First-principles data

Compound & Symmetry & Case & experimental value & Method & Volume [Å³/atom] \\
\hline
Cs₄Pb₃GeBr₁₂ & Im-3m & - & - & MACE-MPA-0 (machine-learned potential) & 41.6 \\
hexagonal close-packed palladium & - & - & Pd (Fm-3m): volume = 14.75 Å³/atom (diffraction) & GGA-PBEsol & 14.6 \\
Mn3NiN & Pm-3m & - & volume = 11.74 Å³/atom (diffraction) & PET-OMat-S (machine-learned potential) & 11.3 \\
KNaMgF₄ & I4mm & (001) plane strained biaxially by -1.2% & - & SevenNet-l3i5 (machine-learned potential) & 14.1 \\
zincblende hafnium monocarbide & - & at 4 GPa & - & GGA-PBEsol & 15.2 \\
Al₃BN₄ & P-43m & (001) plane strained biaxially by +1.2% & - & PET-OMat-S (machine-learned potential) & 9.5 \\
magnesium tin nitride & R3m & at 2.5 GPa & - & PET-OMAD-S (machine-learned potential) & 13.8 \\
Li₂InPb & Fm-3m & (001) plane strained biaxially by +2% & - & PET-MAD-S 1.6 (machine-learned potential) & 21.1 \\
SrPbTiSnO₆ & I-4m2 & - & - & GGA-PBE & 13.2 \\
Pt₃NiAl₄ & R3 & - & - & EAM (force field) & 14.8 \\
Pt2SSe2Te & P3m1 & - & - & PBE+D3(BJ) & 20.3 \\
Ta2WC3 & P-3m1 & - & - & GGA-PBEsol & 10.7 \\